Simulation summary

r2SCAN+U run on W2Fe2O9 in #167 finished: volume = 11 Å³/atom
r2SCAN meta-GGA run on Ti9V2Co2NiC11 in P4/mmm finished: bulk modulus = 249 GPa
r2SCAN+U run on Li5Co5Fe2Al2O14 in P2/m finished: net spin moment = 0.0 μB per atom
r2SCAN+U run on SnCoO4 in #60 finished: largest atomic magnetic moment = 0.98 Bohr magnetons, saturation magnetisation μ_0M_s = 0.00 T, energy change from FM to the most stable non-FM ordering = -12 meV per magnetic atom
r2SCAN meta-GGA run on ZnMgBaP2 (410) surface in #62 finished: surface formation energy = 0.7 J m⁻²
r2SCAN+rVV10 run on NbNiP2 in P-3m1 finished: volume = 14 Å³/atom [observed: NbNiP2 (Pnma): volume 13.78 Å³/atom (diffraction)]
r2SCANh run on GaTi4SbO12 in P21212 finished: volume = 10 Å³/atom
r2SCAN+rVV10 run on GeTaSe4 in P2/c finished: volume = 26 Å³/atom
r2SCAN meta-GGA run on AgCrZr2 in #129 finished: volume = 19 Å³/atom
r2SCAN+rVV10 run on Mn3InGaAs4 in P21/m (remark: the magnetic order is undecided) finished: largest atomic magnetic moment = 3.67 Bohr magnetons, saturation magnetisation μ_0M_s = 0.72 T, abs((N_↑ − N_↓)/(N_↑ + N_↓)) at E_F = 8 %, energy change from FM to the most stable non-FM ordering = 0.0 meV per magnetic atom
r2SCAN+rVV10 run on V3Ti2P5 in #63 finished: net spin moment = 0.0 μB per atom
HSE06 hybrid DFT run on trigonal Cs3Sb2Br9 in P-3m1 finished: volume = 40 Å³/atom [observed: volume 37.80 Å³/atom (diffraction)]
r2SCAN+U+rVV10 run on Rb2CuFeCl6 in Fm-3m finished: enthalpy of formation = -1.5 eV/atom
r2SCAN meta-GGA run on B2 RuV (210) surface finished: workfunction = 4.2 eV
r2SCAN+U+rVV10 run on FeTl3I5 in #28 finished: enthalpy of formation = -0.6 eV/atom
r2SCAN+U run on YNiCoO4 in Pnma finished: largest atomic magnetic moment = 2.75 Bohr magnetons, saturation magnetisation μ_0M_s = 0.00 T, energy change from FM to the most stable non-FM ordering = -48.7 meV per magnetic atom